Computed values

GGA-PBEsol run on Ga3AlP3N (space group Amm2) finished: bulk modulus = 98 GPa
GGA-PBEsol run on Tl2ZnGeS4 (space group I-42m) finished: volume = 22.9 Å³ per atom
r2SCAN+SOC run on AgCuCdSiTe4 (space group I-4), +1% biaxial strain in the (110) plane finished: energy relative to the unstrained cell = 1.507 meV/atom, mean in-plane stress, positive in tension = 0.805 GPa
GGA-PBEsol run on MgZn4SSe4 (space group R3m) (remark: doubtful) finished: mean lattice thermal conductivity at 300 K = 10.77 W/(m K), lattice thermal conductivity across the c axis at 300 K = 11.79 W/(m K), lattice thermal conductivity along the c axis at 300 K = 8.731 W/(m K), mean lattice thermal conductivity at 300 K with a single isotope of each element = 11.21 W/(m K)
GGA-PBEsol run on RbKO6 (space group C2/m) finished: lowest optical phonon at the zone centre (negative if imaginary) = 38.65 cm⁻¹
PET-OMAD-S (machine-learned potential) run on chalcopyrite CuAlS2 finished: mean lattice thermal conductivity at 300 K = 6.335 W/(m K), lattice thermal conductivity across the c axis at 300 K = 6.242 W/(m K), lattice thermal conductivity along the c axis at 300 K = 6.522 W/(m K), mean lattice thermal conductivity at 300 K with a single isotope of each element = 6.357 W/(m K)
HSE06 hybrid DFT run on La4S2TeSeH4 (space group C2/m), +2.4% biaxial strain in the (001) plane finished: calculated smallest direct gap = 2.896 eV
r2SCAN meta-GGA run on In4AsPBi2 (space group I-4), +1.5% biaxial strain in the (001) plane finished: lattice constant a = 6.487 Å, lattice constant c = 12.42 Å, density = 6.246 g/cm³, mean distance to the nearest neighbour = 2.688 Å, shortest distance from P to its first shell of neighbours = 2.599 Å, longest distance from P to its first shell of neighbours = 2.599 Å
GLLB-SC run on In2Al2P3As (space group P-4m2), +3% uniaxial strain along [110], other dimensions held finished: calculated band gap = 1.92 eV
MACE-MPA-0 (machine-learned potential) run on HfTiBS (space group P63mc) finished: elastic constant C44 = 104.8 GPa, Poisson's ratio (Hill average) = 0.231, longitudinal speed of sound in a polycrystal = 6.003 km/s, transverse speed of sound in a polycrystal = 3.552 km/s, elastic Debye temperature = 479.1 K
PBEsol+SOC run on Ce-Au-In compound CeAu2In (space group Fm-3m) finished: largest spin moment on one atom = 0.429 μB, largest orbital moment on one atom, in size = 0.355 μB
r2SCAN-L run on epsilon-Fe, -0.75% biaxial strain in the (11-20) plane finished: volume = 9.9 Å³ per atom; vs experimental value: unstrained Fe (Im-3m): volume 11.78 Å³/atom (298 K, diffraction)
GGA-PBEsol run on magnesium scandium vanadium nitride MgScV2N (space group P4/mmm) finished: formation energy = -0.54 eV per atom
r2SCAN meta-GGA run on MgGa2SeSTe2 (space group P1) finished: volume = 28.2 Å³ per atom
SevenNet-0 (machine-learned potential) run on Cu-Zn-Al compound CuZnAl4 (space group I41/amd) finished: lowest optical phonon at the zone centre (negative if imaginary) = 93.66 cm⁻¹
r2SCAN meta-GGA run on Ga3AlAsSb3 (space group P3m1), -2% uniaxial strain along [11-20] finished: mean transverse strain = 0.437 %